Computed values

HfMoN2 (P-3m1) by PBE → volume 11.0 Å³/atom
FeCo₅Pt₆ (No. 65), +3% isotropic strain within the (001) plane by EAM (force field) → volume 13.2 Å³/atom
ordered Si₁.₅Ge₁.₅P₄ (No. 6) by PBE → volume 22.0 Å³/atom
NbMoSe₄ (No. 187) by rev-vdW-DF2 → volume 21.3 Å³/atom
ZrSiO₄ (zirconium silicate) (No. 65) by PBE → volume 10.5 Å³/atom; vs experimental value: ZrSiO4 (I41/amd): volume = 10.99 Å³/atom (diffraction)
ordered Ga₀.₂Al₀.₈P (No. 160) by PBE → volume 20.9 Å³/atom
TaNb₃WC₅ (No. 160) by PBEsol → volume 10.8 Å³/atom
CaPbZr₂O₆ (No. 38) by PBE → volume 14.2 Å³/atom
ordered Ga₀.₇₅Al₀.₂₅As (No. 25) by LDA → volume 22.4 Å³/atom
Ge₂SbGaTe₅ (No. 156) by vdW-DF-C09 → volume 28.4 Å³/atom
AlSb (F-43m) by SevenNet-0 (machine-learned potential) → volume 30.2 Å³/atom; vs experimental value: volume = 28.86 Å³/atom (diffraction)
ordered Sn₀.₅Si₀.₅O₂ (No. 65), -1.2% isotropic strain within the (010) plane by PBEsol → volume 9.7 Å³/atom
YScN₂ (No. 123) by PBEsol → volume 12.8 Å³/atom
CdZnS2 (P3m1), -3% biaxial strain in the (11-20) plane by PBE → volume 22.6 Å³/atom
Sr₂RuNbO₆ (No. 123), under 1.5 GPa by r²SCAN (remark: doubtful) → volume 12.6 Å³/atom
InBiS₂ (No. 187), under 3 GPa by r²SCAN+SOC → volume 26.4 Å³/atom